[MACE-MPA-0 (machine-learned potential)] B2 RuTi: shear modulus (Hill average) = 101.9 GPa, Young's modulus (Hill average) = 266.7 GPa, elastic constant C11 = 418.4 GPa, elastic constant C12 = 138.4 GPa, elastic constant C44 = 82.26 GPa
[PET-MAD-S 1.6 (machine-learned potential)] orthorhombic WTiO5 in No. 31: shear modulus (Hill average) = 51.26 GPa, Young's modulus (Hill average) = 137.2 GPa, Poisson's ratio (Hill average) = 0.339, longitudinal speed of sound in a polycrystal = 6.097 km/s, transverse speed of sound in a polycrystal = 3.012 km/s, elastic Debye temperature = 427.2 K
[MACE-MPA-0+D3(BJ) (machine-learned potential)] In6P3As2Sb in P1: shear modulus (Hill average) = 22.88 GPa, Young's modulus (Hill average) = 61.08 GPa, Poisson's ratio (Hill average) = 0.335, Vickers hardness (empirical estimate) = 3.455 GPa, longitudinal speed of sound in a polycrystal = 4.208 km/s, transverse speed of sound in a polycrystal = 2.098 km/s
[DFT (LDA)] PCl3 in P63: shear modulus (Hill average) = 9.93 GPa, Young's modulus (Hill average) = 26.29 GPa, elastic constant C11 = 36.55 GPa, elastic constant C12 = 17.52 GPa, elastic constant C13 = 21.69 GPa
[MACE-MPA-0 (machine-learned potential)] monoclinic Co3FeB4 in No. 8: shear modulus (Hill average) = 128.4 GPa, Young's modulus (Hill average) = 328.1 GPa, Poisson's ratio (Hill average) = 0.278, longitudinal speed of sound in a polycrystal = 7.556 km/s, transverse speed of sound in a polycrystal = 4.192 km/s, elastic Debye temperature = 699.9 K
[SevenNet-0 (machine-learned potential)] orthorhombic W2SO9 in No. 65: shear modulus (Hill average) = 110.0 GPa, Young's modulus (Hill average) = 272.8 GPa
[DFT-PBE] rhombohedral AlGa2ScO6 in No. 146: shear modulus (Hill average) = 88.41 GPa, Young's modulus (Hill average) = 229.9 GPa, elastic constant C11 = 348.9 GPa, elastic constant C12 = 160.3 GPa, elastic constant C13 = 107.0 GPa
[PET-OMat-S (machine-learned potential)] SnGe in P63mc: shear modulus (Hill average) = 26.82 GPa, Young's modulus (Hill average) = 67.04 GPa, energy relative to the P3m1 structure = -35.98 meV/atom, Poisson's ratio (Hill average) = 0.250, Vickers hardness (empirical estimate) = 4.050 GPa, longitudinal speed of sound in a polycrystal = 3.900 km/s
[DFT-PBEsol] rhombohedral ZnSiN2 in No. 166, fixed ZnGeN2 cell: shear modulus (Hill average) = 71.34 GPa, Young's modulus (Hill average) = 185.6 GPa, elastic constant C11 = 348.3 GPa, elastic constant C12 = 85.27 GPa, elastic constant C13 = 43.07 GPa
[PET-OMAD-S (machine-learned potential)] monoclinic Ti6ZrN7 in No. 12: shear modulus (Hill average) = 151.7 GPa, Young's modulus (Hill average) = 380.8 GPa, Poisson's ratio (Hill average) = 0.255, longitudinal speed of sound in a polycrystal = 8.882 km/s, transverse speed of sound in a polycrystal = 5.093 km/s, elastic Debye temperature = 790.8 K
[CHGNet 0.3.0 (machine-learned potential)] hexagonal CdAg in No. 187: shear modulus (Hill average) = 7.07 GPa, Young's modulus (Hill average) = 20.36 GPa, elastic constant C11 = 61.64 GPa, elastic constant C12 = 51.43 GPa, elastic constant C13 = 53.57 GPa, elastic constant C33 = 82.66 GPa
[GFN1-xTB (tight binding)] wurtzite InP: shear modulus (Hill average) = 25.50 GPa, Young's modulus (Hill average) = 67.96 GPa, elastic constant C11 = 103.4 GPa, elastic constant C12 = 52.00 GPa, elastic constant C13 = 43.20 GPa, elastic constant C33 = 126.6 GPa [lab value: InP (F-43m): shear modulus = 33 GPa, Young's modulus = 89 GPa]
[PET-OMat-S (machine-learned potential)] tetragonal HfSiC2 in No. 115: shear modulus (Hill average) = 27.50 GPa, Young's modulus (Hill average) = 78.24 GPa, elastic constant C11 = 307.0 GPa, elastic constant C12 = 58.60 GPa, elastic constant C13 = 126.8 GPa, elastic constant C33 = 280.7 GPa
[PET-OMat-S (machine-learned potential)] monoclinic GaBiS3 in No. 11: shear modulus (Hill average) = 8.92 GPa, Young's modulus (Hill average) = 23.05 GPa, Poisson's ratio (Hill average) = 0.292, longitudinal speed of sound in a polycrystal = 2.586 km/s, transverse speed of sound in a polycrystal = 1.402 km/s, elastic Debye temperature = 154.4 K
[SevenNet-l3i5 (machine-learned potential)] Mg6ZnO7 in C2/m: shear modulus (Hill average) = 92.38 GPa, Young's modulus (Hill average) = 228.2 GPa, Poisson's ratio (Hill average) = 0.235, longitudinal speed of sound in a polycrystal = 8.223 km/s, transverse speed of sound in a polycrystal = 4.840 km/s, elastic Debye temperature = 748.2 K
[PET-OMat-S+D3(BJ) (machine-learned potential)] trigonal Zn2SeTe in No. 156: shear modulus (Hill average) = 21.04 GPa, Young's modulus (Hill average) = 55.90 GPa, elastic constant C11 = 85.21 GPa, elastic constant C12 = 44.42 GPa, elastic constant C13 = 30.31 GPa, elastic constant C33 = 107.8 GPa
[PET-OMAD-S (machine-learned potential)] rhombohedral Mo3Ti in No. 166: shear modulus (Hill average) = 69.86 GPa, Young's modulus (Hill average) = 189.3 GPa, elastic constant C11 = 309.1 GPa, elastic constant C12 = 161.4 GPa, elastic constant C13 = 184.4 GPa, elastic constant C33 = 279.0 GPa
[MACE-MPA-0 (machine-learned potential)] rhombohedral Zn4HfLa2Ca in No. 166: shear modulus (Hill average) = 19.42 GPa, Young's modulus (Hill average) = 51.61 GPa, elastic constant C11 = 83.32 GPa, elastic constant C12 = 40.68 GPa, elastic constant C13 = 28.35 GPa, elastic constant C33 = 91.68 GPa
[SevenNet-l3i5 (machine-learned potential)] CdZnSnO4 in Pmma: shear modulus (Hill average) = 46.59 GPa, Young's modulus (Hill average) = 125.2 GPa
[PET-OMat-S (machine-learned potential)] w-InN: shear modulus (Hill average) = 55.64 GPa, Young's modulus (Hill average) = 144.4 GPa, elastic constant C11 = 198.5 GPa, elastic constant C12 = 84.20 GPa, elastic constant C13 = 76.81 GPa, elastic constant C33 = 198.6 GPa [lab value: C12 = 104 GPa (298 K); InN (P63mc): C11 = 225 GPa (film, grazing-incidence inelastic x-ray scattering), C13 = 108 GPa (film, grazing-incidence inelastic x-ray scattering), C33 = 265 GPa (film, grazing-incidence inelastic x-ray scattering)]
[DFT (LDA)] rhombohedral HgCdSSe in No. 160: shear modulus (Hill average) = 15.74 GPa, Young's modulus (Hill average) = 43.53 GPa, elastic constant C11 = 88.22 GPa, elastic constant C12 = 51.36 GPa, elastic constant C13 = 45.89 GPa, elastic constant C33 = 94.87 GPa
[PET-OMat-S (machine-learned potential)] orthorhombic PtFeGd in No. 74: shear modulus (Hill average) = 54.71 GPa, Young's modulus (Hill average) = 143.5 GPa
[DFT-r2SCAN] rhombohedral AlBiSc2O6 in No. 146: shear modulus (Hill average) = 70.18 GPa, Young's modulus (Hill average) = 185.6 GPa, elastic constant C11 = 302.2 GPa, elastic constant C12 = 149.8 GPa, elastic constant C13 = 118.5 GPa
[DFT-PBEsol] Pb2SnTiO6 in P4mm (remark: doubtful): shear modulus (Hill average) = 54.21 GPa, Young's modulus (Hill average) = 141.7 GPa, elastic constant C44 = 39.04 GPa, Poisson's ratio (Hill average) = 0.307, longitudinal speed of sound in a polycrystal = 4.774 km/s, transverse speed of sound in a polycrystal = 2.520 km/s